First-principles data

HSE06+BSE predicts that trirutile-type magnesium tantalate ([110] axis strained uniaxially by +1.6%) has a refractive index n at 589 nm with electron-hole interaction of 2.319. When unstrained MgTa2O6 (P42/mnm) is measured, the refractive index is 2.07 (in the basal plane, direct focusing in a polarizing microscope).
HSE06+BSE predicts that B1 aluminum nitride ([111] axis strained uniaxially by -1.6%) has a refractive index n at 589 nm with electron-hole interaction of 2.347. When unstrained AlN (P63mc) is measured, the refractive index is 2.2.
HSE06+BSE predicts that CaIrO3-type magnesium metagermanate has a refractive index n at 589 nm with electron-hole interaction of 1.984. In the lab, MgGeO3 (phase not stated) shows a refractive index of 1.755 (at 589 nm, middle principal value).
HSE06+BSE predicts that AlBN2 (Pmc21) (-2.4% biaxial strain in the (100) plane) has a refractive index n at 589 nm with electron-hole interaction of 2.259.
HSE06+BSE gives rhombohedral ordered Sr₀.₅Ca₀.₅Te (R-3m) a refractive index n at 589 nm with electron-hole interaction of 2.840.
G0W0+BSE gives wurtzite beryllium selenide ([1-100]–[11-20] shear strain: +4.5%) a refractive index n at 589 nm with electron-hole interaction of 2.584.
HSE06+BSE predicts that monoclinic strontium orthogermanate (P2₁/m) (at 6 GPa) has a refractive index n at 589 nm with electron-hole interaction of 1.904.
HSE06+BSE predicts that cubic ordered Ba₀.₂₅Sr₀.₇₅O (Pm-3m) (at 2 GPa) has a refractive index n at 589 nm with electron-hole interaction of 2.020.
HSE06+BSE predicts that magnesium oxide ([111] axis strained uniaxially by +1.5%) has a refractive index n at 589 nm with electron-hole interaction of 1.852. Experiment gives unstrained MgO (Fm-3m) a refractive index of 1.71 (infrared, 1-5 um).
HSE06+BSE predicts that tetragonal KLiZnSe₂ (I-4m2) (cell parameters taken from KLiZnS₂) has a refractive index n at 589 nm with electron-hole interaction of 2.520.
HSE06+BSE predicts that orthorhombic FrHO (Cmc2₁) has a refractive index n at 589 nm with electron-hole interaction of 1.857.
HSE06+BSE predicts that 3C-silicon carbide ((111) plane strained biaxially by -0.5%) has a refractive index n at 589 nm with electron-hole interaction of 2.747. In the lab, unstrained SiC (3C, F-43m) shows a refractive index of 2.6916 (at 498 nm).
HSE06+BSE predicts that monoclinic Rb₂Li₂ThO₄ (C2/m) has a refractive index n at 589 nm with electron-hole interaction of 1.913.
HSE06+BSE predicts that CsK2I3 (P-3m1) has a refractive index n at 589 nm with electron-hole interaction of 1.929.
G0W0+BSE predicts that orthorhombic Li₂H₄O₂BrI (Pmm2) ([001] axis strained uniaxially by +1%) has a refractive index n at 589 nm with electron-hole interaction of 1.811.
HSE06+BSE gives rhombohedral KRbCdSnCl₆ (R3) a refractive index n at 589 nm with electron-hole interaction of 2.196.
HSE06+BSE predicts that cubic ordered Sr₀.₂₅Ca₀.₇₅O (Pm-3m) (+3% biaxial strain parallel to (001), zero out-of-plane strain) has a refractive index n at 589 nm with electron-hole interaction of 2.020.
HSE06+BSE predicts that A-type Y2O3 (P-3m1) (+5.4% shear strain between [0001] and [11-20]) has a refractive index n at 589 nm with electron-hole interaction of 2.167. When unstrained Y2O3 (Ia-3) is measured, the refractive index is 1.92 (at 589 nm).
HSE06+BSE gives orthorhombic HfSnO₄ (Cmmm) a refractive index n at 589 nm with electron-hole interaction of 2.075.
HSE06+BSE gives cubic tribarium silicate (P-43m) a refractive index n at 589 nm with electron-hole interaction of 1.897.
HSE06+BSE predicts that Be4Si3CN8 (C2) (-3.6% uniaxial strain along [001]) has a refractive index n at 589 nm with electron-hole interaction of 2.176.
HSE06+BSE gives rhombohedral LaAlO3 (R-3c) a refractive index n at 589 nm with electron-hole interaction of 2.153. As measured, LaAlO3 (R-3c) has a refractive index of 2 (at 1240 nm, spectroscopic ellipsometry).
G0W0+BSE predicts that tetragonal Ba₂ZrHfO₆ (P4/mmm) has a refractive index n at 589 nm with electron-hole interaction of 2.149.
HSE06+BSE gives monoclinic AgPbBr₃ (Pm) ((001) plane strained biaxially by -1.2%) a refractive index n at 589 nm with electron-hole interaction of 2.383.